Simulation summary

crystal & space group & case & functional & remark & V/N [Å³ per atom] & experimental value \\
\hline
Ag$_5$CuSn$_6$ & P$\bar{3}$m1, no. 164 & -0.5% biaxial strain in the (0001) plane & DFT-LDA & - & 20.8 & - \\
KSrCO$_3$F & P$\bar{6}$m2, no. 187 & +4.5% uniaxial strain along [0001] & PBE+D3(BJ)-ATM & - & 16.8 & unstrained KSrCO3F (P-6m2): volume = 16.07 Å³/atom (293 K, diffraction) \\
Pb3TiZr2O9 & Cmmm & - & MACE-MPA-0 (machine-learned potential) & - & 14.2 & - \\
Cd4SSeTe2 & No. 111 & - & DFT (PBEsol) & - & 30.2 & - \\
SrAl$_2$TiO$_6$ & R32, no. 155 & at 3 GPa & r2SCAN meta-GGA & - & 9.9 & - \\
LuGa2AlO6 & Cm & - & PET-OMAD-S (machine-learned potential) & - & 11.4 & - \\
YHg & Pm-3m & +2% biaxial strain in the (001) plane & r2SCAN meta-GGA & - & 25.9 & unstrained YHg (Pm-3m): volume = 24.92 Å³/atom (diffraction) \\
hexagonal La2O3 & P-3m1 & +0.75% biaxial strain in the (0001) plane & DFT (PBEsol) & - & 16.0 & unstrained La2O3 (Ia-3): volume = 18.62 Å³/atom (diffraction) \\
Ti$_3$SiO$_8$ & C2/m, no. 12 & +1% biaxial strain in the (001) plane & rigid-ion Morse (force field) & - & 10.0 & - \\
InLiZnS2 & I-4m2 & - & WC & - & 19.7 & - \\
Pt$_3$PdGe$_2$Si$_2$ & Pm, no. 6 & at 8 GPa & DFT-LDA & - & 14.6 & - \\
LaYLu$_2$O$_6$ & P$\bar{3}$m1, no. 164 & - & DFT (PBE) & - & 15.7 & - \\
Sm$_2$NiB$_2$C$_2$ & Ibam, no. 72 & - & DFT (PBE) & - & 14.7 & - \\
ordered Sn$_{0.1}$Si$_{0.4}$Ge$_{0.5}$ & R3m, no. 160 & +1% biaxial strain in the (11-20) plane & MACE-MPA-0 (machine-learned potential) & - & 23.4 & - \\
HfZrTi$_2$Si$_4$ & Pmmm, no. 47 & at 10 GPa & DFT (PBEsol) & - & 14.7 & - \\
Al & Fm-3m & - & DFT (PBEsol) & doubtful & 16.2 & volume = 16.60 Å³/atom (diffraction) \\
ordered ZnSe$_{0.25}$S$_{0.75}$ & P$\bar{4}$3m, no. 215 & - & DFT-LDA & - & 19.8 & - \\
ferroelectric lithium metatantalate & R3c, no. 161 & +1.6% uniaxial strain along [0001] & DFT (PBEsol) & - & 10.6 & unstrained LiTaO3 (R3c): volume = 10.57 Å³/atom (293 K, diffraction) \\
Rb$_2$CaH$_4$ & I4/mmm, no. 139 & - & rVV10 & - & 20.6 & volume = 21.57 Å³/atom (diffraction) \\
TiTaRuCu & F$\bar{4}$3m, no. 216 & - & r2SCAN meta-GGA & - & 15.0 & - \\
ferruccite (sodium borofluoride) & Cmcm, no. 63 & - & DFT (PBEsol) & - & 12.0 & volume = 12.11 Å³/atom (diffraction) \\
CuBiF$_4$ & Cmmm, no. 65 & at 12 GPa & DFT-LDA & - & 13.1 & - \\
barium disulfide & C2/c, no. 15 & - & WC & - & 28.6 & volume = 29.04 Å³/atom (diffraction) \\
HgPbO$_3$ & R32, no. 155 & - & r2SCAN meta-GGA & - & 14.6 & - \\